- gold (Au), W$_{\mathrm{Au}}$ defect, 1-in-27 replacement: PET-OMat-S (machine-learned potential) ΔE$_{sub}$ 2.14 eV
- TiSn2TaS8 (P2/m), sheet, 3 layers: HSEsol average DOS within approximately ±0.2 eV of the Fermi level 0.124 states/eV per atom
- (11$\bar{2}$0)-oriented trigonal Sc$_3$HfC$_2$Sb$_2$ surface (#156), film 8.4 angstroms in thickness: PET-OMat-S (machine-learned potential) E$_{surf}$ 1.41 J/m^2
- (11$\bar{2}$0)-oriented rhombohedral Sc$_4$IrCoNi$_2$ surface (#166), film 6.6 angstroms in thickness: GAM work function Φ 3.63 eV
- (001)-oriented orthorhombic Hf$_2$Zn$_3$ surface (#63), film 8.4 angstroms in thickness: HSE calculated VBM–CBM gap 0.00 eV
- triclinic Cu$_3$Nb$_2$O$_8$ (#2): r2SCAN+rVV10 (remark: not the ground state) largest local spin magnetic moment μ$_{spin}$ 0.682 Bohr magnetons [measured: ordered moment = 0.69 μB (triclinic, polar helicoidal magnetic phase, powder, for Cu, 1.6 K)]
- monoclinic Hf$_4$Se$_7$S (#6): rVV10 formation energy per atom -1.32 eV atom⁻¹
- Ba2ThCu2Se5 (C2/m), (010) surface, 6.3 Å film: r²SCAN E$_{surf}$ 0.80 J/m^2
- monoclinic Sr$_2$Cu$_2$HfSe$_5$ (#12): HSE a 13.53 Å, lattice parameter b 4.044 Å, lattice parameter c 9.700 Å, lattice angle β of the conventional cell 116.7 deg
- NbIr4Al5 (P4/mmm), (110) surface, 8.4 Å film: optB88-vdW average DOS within approximately ±0.2 eV of the Fermi level 0.437 states/eV per atom
- tetragonal V$_5$W$_{11}$ (#123), v$_{\mathrm{W}}^{×}$ defect (site 3 of 4), 32-atom supercell, W-rich conditions: BLYP (remark: doubtful: it includes the strain energy of another functional's geometry) energy of formation 2.83 eV
- (110)-oriented tetragonal Y$_4$RuCu$_3$ surface (#123), film 9.6 angstroms in thickness: BEEF-vdW average DOS within approximately ±0.2 eV of the Fermi level 0.872 states/eV per atom
- (100)-oriented tetragonal BaMg$_2$AgSi surface (#107), film 6.8 angstroms in thickness: LDA work function Φ 3.61 eV
- triclinic TiNb$_4$TaC$_6$ (#1), V$_{\mathrm{Nb}}^{×}$ defect (site 4 of 4), 36-atom supercell, elemental reference states: HSE (remark: doubtful: it includes the strain energy of another functional's geometry) energy of formation 5.44 eV
- trigonal TiHfTaSe$_6$ (#156): rVV10 average DOS within approximately ±0.4 eV of the Fermi level 0.382 states/eV per atom
- tetragonal TaIr$_2$Cu (#139): PET-MAD-S 1.6 (machine-learned potential) compression modulus 233 GPa